Computed values

[BEEF-vdW] TiCo3 (R-3m): net magnetic moment = 0.68 μB per atom
[r²SCAN] CaFe2SiP, (100) film, about 8 Å thick, with Y for the outermost Ca (remark: doubtful: this method may have relaxed the cell to another structure than the given one): net magnetic moment = 0.93 μB per atom
[LDA] Sr3Fe2SnO9 (P-3m1, trigonal): net magnetic moment = 0.45 μB per atom
[r²SCAN] BaCaCo2O5 (P4/mmm, tetragonal): net magnetic moment = 0.74 μB per atom
[HSE06] LaPdMnGe2 (I-4m2, tetragonal): net magnetic moment = 0.85 μB per atom
[optB88-vdW] perovskite InCrO3 (remark: not the ground state): net magnetic moment = 0.60 μB per atom
[PBEsol] Co3PtNi2, slab model of the (001) surface, about 10 Å thick, with ruthenium in place of the outermost cobalt: net magnetic moment = 1.09 μB per atom
[HISS] SbVO4 (P21/c, monoclinic), (001)-oriented surface, slab thickness = 10.3 Å (remark: not the ground state): net magnetic moment = 0.17 μB per atom
[HISS] CoPdAu2Ni3 (Imm2, orthorhombic): net magnetic moment = 0.76 μB per atom
[HSE06] WIrCo2 (Cmcm, orthorhombic), (001)-oriented surface, slab thickness = 8.3 Å: net magnetic moment = 0.69 μB per atom
[PBEsol] FeRuCo8Cu6 (Fmmm, orthorhombic): net magnetic moment = 1.04 μB per atom
[OFR2] FeIr3Zn2 (Cmmm, orthorhombic): net magnetic moment = 0.66 μB per atom
[r²SCAN] WCoGe (P-62m), (10-10) surface, 15.6 Å film: net magnetic moment = 0.53 μB per atom
[HISS] MnAl3, (100) film, about 9 Å thick: net magnetic moment = 0.71 μB per atom
[r²SCAN] FeCu4Se4 (I-42m, tetragonal): net magnetic moment = 0.44 μB per atom
[HSE03] Fe9Al2Ga (P-3m1, trigonal): net magnetic moment = 2.10 μB per atom
[r²SCAN] Cs2IrOCl5 (Cmcm): net magnetic moment = 0.22 μB per atom
[r²SCAN+rVV10] half-Heusler MnPtSn (F-43m, cubic): net magnetic moment = 1.27 μB per atom [experimental value: net moment = 1.14 μB/atom]
[r²SCAN] GdCoSi3 (I4mm), (100) surface, 6.0 Å film: net magnetic moment = 1.43 μB per atom
[r²SCAN] FeCo4Pt5 (Pmmm, orthorhombic): net magnetic moment = 1.32 μB per atom
[PBEsol] VSiO3 (C2/c, monoclinic) (remark: not the ground state): net magnetic moment = 0.60 μB per atom
[PBEsol] Mn2AlCoC4 (C2, monoclinic): net magnetic moment = 0.13 μB per atom
[optPBE-vdW] IrCoCuAl (F-43m, cubic), (110)-oriented surface, slab thickness = 8.2 Å: net magnetic moment = 0.35 μB per atom
[M06-SX] Rb4RhO4 (C2/m, monoclinic): net magnetic moment = 0.33 μB per atom
[PBEsol] CoSeS (P213, cubic), (001)-oriented surface, slab thickness = 5.6 Å: net magnetic moment = 0.33 μB per atom
[HSE06] AmCl3 (P63/m, hexagonal), (0001)-oriented surface, slab thickness = 4.1 Å: net magnetic moment = 1.50 μB per atom
[HSE12] Co2Pt3Ni4 (C2/m): net magnetic moment = 1.05 μB per atom
[r²SCAN] CrCo5, slab model of the (100) surface, thickness ≈ 7 Å, indexed as {110} in the underlying cubic cell, Fe substituted for the outermost Co (remark: doubtful): net magnetic moment = 1.33 μB per atom
[LDA] Sr3Cr2O8 (C2, monoclinic), (100)-oriented surface, slab thickness = 8.6 Å: net magnetic moment = 0.15 μB per atom
[HSE06] CrPd8 (I4/mmm, tetragonal), (100)-oriented surface, slab thickness = 8.2 Å (remark: not the ground state): net magnetic moment = 0.17 μB per atom
[LDA+U] KMnF3 (I4/mcm) (remark: not the ground state): net magnetic moment = 1.00 μB per atom
[PBEsol] Ti4NbGa3 (I4/mcm), (100) surface, 10.1 Å film: net magnetic moment = 0.17 μB per atom